First-principles data

When V6CN5 in P-3m1 is calculated with LDA, the average volume per atom is 8.4 Å^3/atom.

We ran r2SCAN on Al3AgAs2Se2 in P-4m2, no. 115 and found that its average volume per atom is 23.8 Å^3/atom.

When AlGaCd2Ca in C2, no. 5 is calculated with r2SCAN, the average volume per atom is 22.3 Å^3/atom.

When ZnCo4Sc in F-43m, no. 216 ([111] axis strained uniaxially by +4.5%) is calculated with rev-vdW-DF2, the average volume per atom is 12.8 Å^3/atom.

When Ga2Al2PAs3 in Cm is calculated with GFN1-xTB (tight binding), the average volume per atom is 22.5 Å^3/atom.

When CuRh2W in I4/mmm, no. 139 is calculated with r2SCAN, the average volume per atom is 13.6 Å^3/atom.

We ran PBEsol on chalcopyrite Ga2PAs in I-42d and found that its average volume per atom is 21.3 Å^3/atom.

When Ti6PdAg in Pm-3 is calculated with optPBE-vdW, the average volume per atom is 16.6 Å^3/atom.

When Zn5MgTe6 in P3m1, no. 156 (-1.6% isotropic strain within the (10-10) plane) is calculated with PET-OMat-S (machine-learned potential), the average volume per atom is 29.8 Å^3/atom.

When Zn3AgKS2O2 in Cm, no. 8 is calculated with PBEsol, the average volume per atom is 16.5 Å^3/atom.

When ZnAgIn in P4/nmm is calculated with PBEsol, the average volume per atom is 18.2 Å^3/atom.

We ran MS-PBEl on Sc3NbO in Pm-3m and found that its average volume per atom is 17.7 Å^3/atom.

When VZrBr6 in P-31m, no. 162 (at 1.5 gigapascals) is calculated with SevenNet-l3i5+D3(BJ) (machine-learned potential), the average volume per atom is 27.3 Å^3/atom.

In the lab, unstrained OsB2 (Pmmn) shows a volume of 9.14 Å³/atom (diffraction). We ran rMS-RPBEl on orthorhombic osmium diboride in Pmmn, no. 59 (-1% isotropic strain within the (001) plane) and found that its average volume per atom is 9.0 Å^3/atom.

We ran SevenNet-0 (machine-learned potential) on Li4OBr2 in I4/mmm, no. 139 and found that its average volume per atom is 15.6 Å^3/atom.

We ran LAK on PtTiSi in F-43m, no. 216 and found that its average volume per atom is 17.2 Å^3/atom.

When MgRuTe in F-43m is calculated with PBEsol, the average volume per atom is 19.7 Å^3/atom.

In the lab, ZrCr2 (Fd-3m) shows a volume of 15.65 Å³/atom (diffraction). We ran PET-OMat-S (machine-learned potential) on C15 ZrCr2 in Fd-3m, no. 227 and found that its average volume per atom is 15.1 Å^3/atom.

We ran r2SCAN+rVV10 on LaPtGe2Sn in I4mm and found that its average volume per atom is 21.9 Å^3/atom.

We ran PET-OMAD-S (machine-learned potential) on AlTa2HfC4 in Pmmm, no. 47 and found that its average volume per atom is 10.9 Å^3/atom.

We ran PET-OMat-S+D3(BJ) (machine-learned potential) on NiO2 in P63mc (+1.5% biaxial strain in the (0001) plane) and found that its average volume per atom is 10.2 Å^3/atom.

We ran PBEsol on IrCoLuGe2 in I-4m2, no. 119 (-0.75% isotropic strain within the (001) plane) and found that its average volume per atom is 15.8 Å^3/atom.

In experiments on unstrained HgO (Imm2), the volume is 16.13 Å³/atom (diffraction). When cinnabar-type mercury(II) oxide (+3% isotropic strain within the (11-20) plane) is calculated with BLYP+D3(BJ), the average volume per atom is 17.8 Å^3/atom.

We ran HISS on Cd3Sr2O5 in Immm, no. 71 and found that its average volume per atom is 15.1 Å^3/atom.